Calculated properties

* low quartz (SiO2): SCAN average volume per atom 12.5 Å^3/atom [expt.: volume 12.55 Å³/atom (diffraction)]
* AlBNAs (P-6m2), at 4.5 GPa: DFT-LDA average volume per atom 13.3 Å^3/atom
* YIn2N3 (P-3m1): revPBE average volume per atom 14.0 Å^3/atom
* CdFeO2 (P4/mmm), at 4.5 GPa: MACE-MPA-0 (machine-learned potential) average volume per atom 12.2 Å^3/atom
* LiHNb2O6 (R3): GGA-PBEsol average volume per atom 9.6 Å^3/atom
* TiCoSi (P-62m), +1% axial strain in the [1-100] direction: PET-OMat-S (machine-learned potential) average volume per atom 13.0 Å^3/atom
* h-MgO (P6_3/mmc), -2.4% isotropic strain within the (11-20) plane: GGA-PBEsol average volume per atom 10.9 Å^3/atom [expt.: unstrained MgO (Fm-3m): volume 9.34 Å³/atom (diffraction)]
* ordered Ge0.75Si0.25O2 (R-3), -1.2% isotropic strain within the (0001) plane: MACE-MPA-0 (machine-learned potential) average volume per atom 8.5 Å^3/atom